First-principles data

compound	space group	system	functional	remark	result	observed
Ti2V2CN	C2/m	(100) surface, 6.8 Å film	optB88-vdW	-	magnetic moment 0.14 μB per atom	-
YInAlGaO6	R3	-	GGA-PBEsol	-	bulk modulus 163 GPa	-
ordered Hf<sub>0.5</sub>Zr<sub>0.5</sub>O<sub>2</sub>(010) surface	#59	3.6 Å slab	RPBE	-	electron affinity 2.32 eV	-
rubidium carbide RbC<sub>8</sub>	#191	-	PET-MAD-S 1.6 (machine-learned potential)	-	elastic constant C44 1.08 GPa; Poisson's ratio (Hill average) 0.260	-
Mn-Zn-Al compound Mn<sub>2</sub>ZnAl	#123	-	LDA	-	magnetic moment 1.23 μB per atom	-
Al7SnSe6S2	Cm	far pair	LDA	doubtful: it includes the strain energy of another functional's geometry	interaction energy of the pair (negative for attraction) 0.001 eV	-
gallium aluminum nitride GaAl<sub>2</sub>N<sub>3</sub>	#47	substitutional Pb on the Al site (PbAl) (site 1 of 3), 1 in every 16 substituted	GGA-PBE	-	lattice constant a 2.968 Å; lattice constant b 4.198 Å; lattice constant c 8.910 Å; mean distance from the doped site to its 6 nearest neighbours 2.288 Å; change in volume per atom 4.164 %	-
Li<sub>4</sub>NH(001) surface	#88	7.4 Å slab	LAK	-	electron affinity 1.54 eV	-
SnPbGe2	P3m1	-	PBE+D3	-	density of states within about 0.2 eV of the Fermi level 0.099 states/eV per atom	-
ruthenium selenide RuSe<sub>2</sub>	#58	-	GGA-PBE	-	lattice constant a 4.918 Å; lattice constant b 6.009 Å; lattice constant c 3.788 Å	-
wurtzite CdTe	#186	-	r²SCAN	-	calculated smallest direct gap 1.201 eV	CdTe (P63mc): band gap = 1.47 eV (film, UV-Vis absorption)
1T-HfSe<sub>2</sub>	-	2D sheet, 1-layer	HSE06@PBE	-	calculated smallest direct gap 2.418 eV	bulk HfSe2 (1T, P-3m1): smallest direct gap = 2.02 eV (reflectivity)